Calculated properties

spinel tricobalt tetrasulfide, under uniaxial strain of +1.6% in the [001] direction, other dimensions fixed | RPBE | density of states within about 0.4 eV of the Fermi level: 0.756 states/eV per atom | energy relative to the unstrained cell: 2.161 meV/atom | uniaxial stress, positive in tension: 2.848 GPa
W2TiVO8 (Immm) | DFT (PBE) (remark: not the ground state) | density of states within about 0.4 eV of the Fermi level: 0.386 states/eV per atom | spin polarisation near the Fermi level: 22.42 % | shear modulus (Hill average): 115.5 GPa | Young's modulus (Hill average): 294.9 GPa | largest spin moment on one atom: 1.332 μB | Poisson's ratio (Hill average): 0.277
HfMn6Sn6 (P6/mmm), spin-polarized, FM | DFT (PBEsol) | density of states within about 0.4 eV of the Fermi level: 0.545 states/eV per atom | spin polarisation near the Fermi level: -2.31 % | largest spin moment on one atom: 2.245 μB; vs measured: HfMn6Sn6 (P6/mmm): ordered moment = 2.18 μB (powder, for Mn, 2 K, neutron diffraction)
CuRh2Se4 (Fd-3m), under an applied pressure of 15 GPa | DFT (PBEsol) | density of states within about 0.4 eV of the Fermi level: 0.400 states/eV per atom
TiTaAl2 (Amm2) | LDA (VWN) | density of states within about 0.4 eV of the Fermi level: 0.655 states/eV per atom
ReSnS2Te2 (Imm2) | r2SCAN meta-GGA | density of states within about 0.4 eV of the Fermi level: 0.363 states/eV per atom
RbAgF3 (Pm-3m), optimized from Pm-3m input geometry | DFT (PBE) | density of states within about 0.4 eV of the Fermi level: 0.301 states/eV per atom | shear modulus (Hill average): 20.36 GPa | Young's modulus (Hill average): 54.50 GPa | elastic constant C11: 94.43 GPa | elastic constant C12: 36.98 GPa | elastic constant C44: 16.13 GPa
TiMoN2 (Cc) | PW91 | density of states within about 0.4 eV of the Fermi level: 0.397 states/eV per atom